Simulation summary

| Compound | Space group | Case | experiment | Functional | Calculated E_gap [eV] |
|---|---|---|---|---|---|
| strontium platinum oxide SrPtO3 | R-3, rhombohedral | (11-20) facet, 5.5 Å film | - | HSE06 | 0.8 |
| sodium technetium iodide Na2TcI6 | R-3, rhombohedral | free-standing 2D crystal, 1 layer | - | HSE06 | 0.0 |
| Y3NiCu2Al3 intermetallic | P-62m, hexagonal | (10-10) facet, 12.0 Å film | - | HSE06 | 0.0 |
| Ta6WMo5 intermetallic | Immm, orthorhombic | (0 0 1) facet, 6.8 Å film | - | PBEsol | 0.0 |
| TlGeSbBr6 | P312, trigonal | - | - | N12 | 2.2 |
| Ti2W intermetallic | I4/mmm, tetragonal | (1 1 0) facet, 6.8 Å film | - | HSE06 | 0.0 |
| YScNi2Zn intermetallic | Imm2, orthorhombic | (0 1 0) facet, 10.4 Å film | - | HSE06 | 0.0 |
| lanthanum ruthenium telluride La5RuTe4 | I4/m, tetragonal | (0 0 1) facet, 6.4 Å film | - | HSE06 | 0.0 |
| Ti2N2O | Cmc21, orthorhombic | (0 1 0) facet, 12.0 Å film | - | N12-SX | 3.2 |
| Cu2GeS3 | Fdd2 | (010) surface, 11.2 Å film | bulk Cu2GeS3 (Cc): band gap 1.65 eV (powder, 295 K, quantum-efficiency edge) | HSE12s | 1.7 |
| V3Ru2Fe2 | - | (0001) film, about 12 Å thick (on the ordered crystal's own axes), with Cu for the outermost Fe | - | PBEsol | 0.0 |
| Mg6ZnIn2 intermetallic | P-62m, hexagonal | (10-10) facet, 7.0 Å film | - | r2SCAN+rVV10 | 0.0 |